DFT results

We ran DFT-r2SCAN on Ca$_{2}$V$_{2}$O$_{7}$ (space group P-1) and found that its mean atomic volume is 13.2 Å³/atom.

When GdAgO (space group P4/nmm) is calculated with SOGGA, the mean atomic volume is 18.2 Å³/atom.

When ScInO3 (space group Pna21) is calculated with DFT-r2SCAN, the mean atomic volume is 11.8 Å³/atom.

When Zn$_{4}$As$_{2}$IBr (space group I-4) (ε$_{biax}$ = -0.8% in the (100) plane) is calculated with DFT-r2SCAN, the mean atomic volume is 26.0 Å³/atom.

We ran optB88-vdW on Sn$_{3}$Ge$_{3}$S$_{2}$Se$_{2}$Te$_{2}$ (space group Cm) and found that its mean atomic volume is 27.5 Å³/atom.

When 10H-SiC (space group P3m1) (12 GPa) is calculated with HSEsol, the mean atomic volume is 9.7 Å³/atom. In the lab, SiC (P3m1) at ambient pressure shows a volume of 10.34 Å³/atom (diffraction).

We ran DFT-r2SCAN on Ca3Sc2O6 (space group I4/mmm) and found that its mean atomic volume is 13.7 Å³/atom.

We ran PET-OMAD-S (machine-learned potential) on Ir$_{3}$Se$_{8}$ (space group R-3) and found that its mean atomic volume is 19.1 Å³/atom.

When NbZr$_{3}$CN$_{3}$ (space group Pmm2) is calculated with AM05, the mean atomic volume is 11.7 Å³/atom.

When Pd$_{3}$InSn$_{2}$ (space group Cmmm) is calculated with PET-OMat-S (machine-learned potential), the mean atomic volume is 21.0 Å³/atom.

We ran DFT-PBEsol on Ag2Hg2P2Se5S3 (space group P1) and found that its mean atomic volume is 23.0 Å³/atom.

We ran WC on Li5Pt (space group P4/mmm) and found that its mean atomic volume is 16.3 Å³/atom.

When CaCo$_{2}$SiSn (space group I4mm) is calculated with DFT-PBEsol, the mean atomic volume is 16.8 Å³/atom.

When TiW$_{3}$ (space group P4/nmm) is calculated with DFT-PBEsol, the mean atomic volume is 15.8 Å³/atom.

We ran WC on NiWF$_{6}$ (space group R-3) and found that its mean atomic volume is 13.0 Å³/atom.

We ran DFT-PBEsol on Hg$_{3}$SSe$_{2}$ (space group P3m1) (2 GPa) and found that its mean atomic volume is 26.7 Å³/atom.

We ran DFT (LDA) on Nb$_{6}$CN$_{5}$ (space group R32) and found that its mean atomic volume is 10.6 Å³/atom.

When PrIrPt (space group Imma) is calculated with DFT-PBEsol, the mean atomic volume is 18.1 Å³/atom.

We ran DFT-PBEsol on CdZn$_{2}$Te$_{3}$ (space group Cc) (ε$_{biax}$ = -1.5% in the (001) plane) and found that its mean atomic volume is 29.2 Å³/atom.

We ran rev-vdW-DF2 on NbO-type WN and found that its mean atomic volume is 11.5 Å³/atom. In the lab, WN (P-6m2) shows a volume of 10.23 Å³/atom (diffraction).

We ran DFT (LDA) on Al$_{2}$B$_{2}$P$_{3}$As (space group P3m1) and found that its mean atomic volume is 15.9 Å³/atom.

We ran HSE12s on Ca$_{2}$Os$_{2}$Ge$_{2}$C (space group C2/m) and found that its mean atomic volume is 18.0 Å³/atom.

We ran DFT-PBEsol on ZrCo$_{2}$P$_{2}$ (space group P-3m1) (uniaxially strained by +1% along [11-20]) and found that its mean atomic volume is 13.7 Å³/atom.

When Rb$_{2}$InBiBr$_{4}$Cl$_{2}$ (space group P1) is calculated with DFT-r2SCAN, the mean atomic volume is 38.4 Å³/atom.

We ran DFT-r2SCAN on InPO$_{2}$S$_{2}$ (space group P1) and found that its mean atomic volume is 21.4 Å³/atom.

We ran PBEsol+D3(BJ) on AuKCl2 (space group R-3m, rhombohedral) (remark: doubtful: it relaxed to a cell whose proportions differ from the given one's by over 8%) and found that its mean atomic volume is 33.8 Å³/atom.

We ran vdW-DF3-opt1 on Al$_{2}$Ga$_{2}$P$_{2}$NSb (space group Pmm2) and found that its mean atomic volume is 19.1 Å³/atom.

We ran DFT-r2SCAN on MgCd2Zn3Se6 (space group P3m1) and found that its mean atomic volume is 25.3 Å³/atom.

When SrMgZn$_{2}$Ge$_{2}$ (space group P-3m1) is calculated with PET-MAD-S 1.6 (machine-learned potential), the mean atomic volume is 20.7 Å³/atom.

We ran optPBE-vdW on CdZn$_{3}$Se$_{3}$Te (space group P3m1) (uniaxially strained by +0.75% along [11-20]) and found that its mean atomic volume is 27.0 Å³/atom.

We ran DFT-PBEsol on BaBi$_{2}$Al$_{2}$O$_{7}$ (space group R32) (ε$_{biax}$ = +1.5% in the (0001) plane) and found that its mean atomic volume is 17.9 Å³/atom.

We ran r2SCAN+SOC on BaPdCdGa (space group R3m) (+1% uniaxial strain along [0001]) and found that its mean atomic volume is 26.6 Å³/atom.